{"formula": "(100)-oriented Co7Pt3 surface", "sg": "C2/m", "case": "12.8 Å film", "xc": "PBEsol", "E_surf [J/m^2]": 2.58}
{"formula": "TiV3O8", "sg": "Pm", "xc": "PBEsol", "N(E) within ~0.4 eV of E_F [states/eV per atom]": 0.352, "near-E_F spin polarization [%]": 73.79, "maximum local spin moment [Bohr magnetons]": 0.842}
{"formula": "zirconium(IV) sulfide", "sg": "R-3m", "case": "free-standing 2D crystal, 4 layers", "xc": "r2SCAN+D3(BJ)", "ionization potential [eV]": 6.72, "experiment": "ZrS2 (P-3m1): ionisation energy 6.9 eV (single crystal, (001) face, photoemission threshold)"}
{"formula": "WMo3N2", "sg": "P-4m2", "xc": "r2SCAN", "unit-cell edge length a [Å]": 4.258, "lattice parameter c [Å]": 7.932}
{"formula": "(10-10)-oriented NiCu5 surface", "sg": "P-3m1", "case": "8.7 Å film", "xc": "PBEsol", "magnetic moment per atom [μB per atom]": 0.00}
{"formula": "Co2AuSe4", "sg": "I41/amd", "case": "neutral vacancy on the cobalt sublattice, 28-atom cell", "xc": "r2SCAN", "N(E) within ~0.4 eV of E_F [states/eV per atom]": 0.500}
{"formula": "A-site-ordered perovskite YFe4Cu3O12", "xc": "r2SCAN", "remark": "doubtful", "N(E) within ~0.4 eV of E_F [states/eV per atom]": 0.223, "near-E_F spin polarization [%]": 33.14, "maximum local spin moment [Bohr magnetons]": 3.463}
{"formula": "BeZnTeS", "sg": "Cm", "xc": "BEEF-vdW", "atomic volume [Å^3/atom]": 21.7}